compound, symmetry, system, method, remark, result, lab value
FeIO6Sr, #149, -, r²SCAN+rVV10, not the ground state; doubtful: it includes the strain energy of another functional's geometry, E_form -1.58 eV/atom, -
Pd3V, #194, "(0001) face, 4.4-Å-thick slab", HISS, -, electronic density of states near the Fermi level (within about 0.2 eV) 0.384 states/eV per atom; spin polarization near the Fermi level 22.90 %; largest local magnetic moment (spin contribution) 2.526 μ_B, -
Fe2RhZr3, -, "(110) film, parent-cubic {110} orientation, thickness of about 9 Å, with replacement of the outermost iron by cobalt", PBEsol, -, work function Φ 3.96 eV, -
Pd2Zn2Zr, #127, -, MACE-MPA-0 (machine-learned potential), -, polycrystalline shear modulus in the Voigt-Reuss-Hill approximation 43.41 GPa; Hill-averaged Young's modulus 117.2 GPa; elastic constant C11 178.1 GPa; elastic constant C12 105.7 GPa; elastic constant C13 97.96 GPa; elastic constant C33 208.1 GPa, -
IrPtW2, #123, "neutral Pt on the W site (Pt_{W}), 36-site supercell", r²SCAN, -, electronic density of states near the Fermi level (within about 0.4 eV) 0.620 states/eV per atom, -
Sr3SSe2, Immm, -, WC, -, hole effective mass (harmonic mean over directions) 0.420 m_e, -
AuCl4K5, #12, -, r²SCAN, -, hole effective mass (harmonic mean over directions) 2.146 m_e, -
CoCrFeO4, Imma, "neutral H interstitial, 28-atom cell", PBEsol, not the ground state, electronic density of states near the Fermi level (within about 0.4 eV) 0.508 states/eV per atom; spin polarization near the Fermi level -54.06 %; total magnetization of the cell 27 μ_B; largest local magnetic moment (spin contribution) 3.263 μ_B, -
NbO10Ta2V, #38, "neutral O vacancy (Vac_{O}) (site 1 of 6), 28-site supercell", PBEsol+DMFT, -, largest local d moment surviving at long times in the paramagnet 0.964 μ_B; largest unscreened (instantaneous) d-shell local moment 1.569 μ_B, -
CaIrIn4, Pmma, "(001) surface, 22.3 Å film", HSEsol, doubtful: it includes the strain energy of another functional's geometry, surface energy per unit area 1.07 J m-2, -
GaIn3PSb3, #160, "(11-20) face, 11.1-Å-thick slab", r²SCAN, -, surface energy per unit area 0.45 J m-2, -
InMn2Pd4Sn, #166, "neutral Sn on the Mn site (Sn_{Mn}), 32-site supercell", PBEsol, -, electronic density of states near the Fermi level (within about 0.4 eV) 0.447 states/eV per atom; spin polarization near the Fermi level -24.69 %; total magnetization of the cell 29.17 μ_B; largest local magnetic moment (spin contribution) 3.950 μ_B, -
AuCu5, -, "(10-10) film, t_film ≈ 12 Å, surface ∥ parent {11-20}_hex, Ag replacing the outermost Cu", SOGGA, -, electronic density of states near the Fermi level (within about 0.2 eV) 0.271 states/eV per atom, -
TiNb, P4/mmm, "(110) surface, 14.5 Å film", SOGGA, -, work function Φ 4.73 eV, -
AsIn2Sb, #122, "(110) face, 8.9-Å-thick slab", HSE06, -, calculated E_g 1.36 eV, "InAs0.50Sb0.50 (alloy, zinc blende, F-43m): band gap 0.11 eV (film, 5 K, magneto-infrared transmission)"
As6Ca3HfSc2, #12, "(010) face, 11.8-Å-thick slab", r²SCAN+SOC, doubtful: it includes the strain energy of another functional's geometry, surface energy per unit area 0.82 J m-2, -
GaHf2Nb, #123, "(110) face, 9.7-Å-thick slab", HSE06, doubtful: it includes the strain energy of another functional's geometry, surface energy per unit area 1.96 J m-2, -
In2Ga5Sb7, P1, "Sn substituting for Sb (site 5 of 7), 1 in 14", HSE06, -, calculated widest band gap in the vicinity of the Fermi level 0.353 eV; calculated E_LUMO − E_HOMO 0.000 eV, -
Au2Ba5Rh, #55, "(010) face, 13.4-Å-thick slab", r²SCAN, "doubtful: the cells may differ in a second way, such as a distortion that only some of them made, so their differences needn't come from the stated change", surface energy per unit area 0.25 J m-2, -
RbNbS3, Cmc21, "(010) surface, 6.1 Å film", HSEsol, -, calculated E_g 0.85 eV, -
AlNbO4, #13, "(001) face, 7.3-Å-thick slab", LDA, -, valence band maximum below the vacuum level 6.91 eV, -
Cs2KRbSe4Te2, #8, -, PBEsol, -, volume 34.6 Å³/atom, -
Ge2MoSi4Ti2, #21, -, r²SCAN+SOC, -, E_form -0.42 eV/atom, -
Cu3Ni4, #139, "(100) face, 4.9-Å-thick slab", r²SCAN, -, magnetization M 0.39 μ_B/atom, -
α-Rb2Te, #62, "(010) face, 11.0-Å-thick slab", HSE06, -, valence band maximum below the vacuum level 3.63 eV, Rb2Te (phase not stated): ionisation energy 3.7 eV (photoemission threshold)
Ir2MnTa, #123, "neutral Mn vacancy (V_{Mn}), 32-site supercell", PBEsol, -, electronic density of states near the Fermi level (within about 0.4 eV) 0.775 states/eV per atom; spin polarization near the Fermi level -26.84 %; total magnetization of the cell 12.92 μ_B; largest local magnetic moment (spin contribution) 2.297 μ_B, -
Ta12IrRh3, Fm-3, -, PET-OMat-S (machine-learned potential), -, bulk elastic modulus 213 GPa, -
HfZr2Rh2NiAl3, Amm2, "(010) surface, 12.1 Å film", r²SCAN+rVV10, -, work function Φ 3.87 eV, -
FeNi7Pd2, #10, "In substituting for Pd (In_{Pd}), 1-in-6 replacement", HSE06, doubtful: it includes the strain energy of another functional's geometry, ΔE_sub -0.21 eV, -
SrCa2YPt, P4/mmm, "neutral Y vacancy, 30-atom cell, from the pure elements", r²SCAN+D3(BJ), -, energy of formation 1.66 eV, -
La2Pd2RhSn3Y, -, "(010) film, t_film ≈ 13 Å, surface ∥ parent {10-10}_hex, Lu replacing the outermost La", HSE06, -, work function Φ 3.46 eV, -
Rb2AsP2, Fmmm, "neutral Rb vacancy (8-fold site), 50-atom cell", r²SCAN, "doubtful: the moment doesn't fit the electron count, so bands are partly filled on this k-mesh", total magnetization of the cell 0.513 μ_B; largest local magnetic moment (spin contribution) 0.018 μ_B, -